Task: estimate the LDA result for BaCaMg4Sb2Bi2 (Cm).
Answer: atomic volume 30.0 Å³/atom

Q: What does PBEsol give for AlBSb2 (Pmn21)?
A: The atomic volume is 23.1 Å³/atom.

Task: estimate the WC result for ordered AlP₀.₅Sb₀.₅ (Pmc2₁) (pressure: 6 GPa).
Answer: atomic volume 22.7 Å³/atom

Task: estimate the SCAN result for delta′-NbN.
Answer: atomic volume 10.9 Å³/atom
Experimentally, NbN (P63/mmc) has a volume of 10.55 Å³/atom (diffraction).

Task: estimate the PET-OMat-S (machine-learned potential) result for ZnCoMn₂ (P4mm) ((100) biaxial strain, ε = -1.5%).
Answer: atomic volume 11.7 Å³/atom

Task: estimate the optB88-vdW result for Hf3AgGa2 (P4/mmm).
Answer: atomic volume 18.8 Å³/atom

Task: estimate the PBEsol result for TiSi₂C₃ (I4̄m2) (+1.5% uniaxial strain parallel to [001]).
Answer: atomic volume 11.2 Å³/atom

Q: What does MACE-MPA-0 (machine-learned potential) give for W₃V (Fm3̄m)?
A: The atomic volume is 15.5 Å³/atom.

Task: estimate the r2SCAN result for CdSr₂TeO₆ (Fm3̄m).
Answer: atomic volume 13.9 Å³/atom

Q: What does r2SCAN+rVV10+SOC give for AuMgBa (P4/nmm) (remark: doubtful: it relaxed to a cell whose proportions differ from the given one's by over 8%)?
A: The atomic volume is 28.8 Å³/atom.

Task: estimate the AM05 result for ordered In₀.₈Al₀.₂As (R3m).
Answer: atomic volume 27.3 Å³/atom

Task: estimate the PBEsol result for WTaGe₂ (Pm).
Answer: atomic volume 16.3 Å³/atom